First-principles data

PET-OMat-S (machine-learned potential) predicts that ordered Hg0.25Mg0.75S (space group No. 160) has a C44 of 16.45 GPa, a VRH Poisson's ratio of 0.347, a longitudinal acoustic velocity (polycrystalline average) of 4.729 km/s, a S-wave velocity of the polycrystalline material of 2.291 km/s and a θ_D from elastic constants of 265.6 K.

r2SCAN gives GeSi2TaW2 (space group No. 38) a V/N of 15.0 Å³ per atom.

r2SCAN gives NbAs2 (niobium diarsenide) (space group No. 12) (initially C2/m) a V/N of 18.2 Å³ per atom. In experiments on it, the volume is 18.01 Å³/atom (295 K, diffraction).

rev-vdW-DF2 predicts that ClF4NO (space group No. 108) (at 1 gigapascals) (remark: doubtful) has a reciprocal of the direction-averaged inverse hole effective mass of 5.771 mₑ.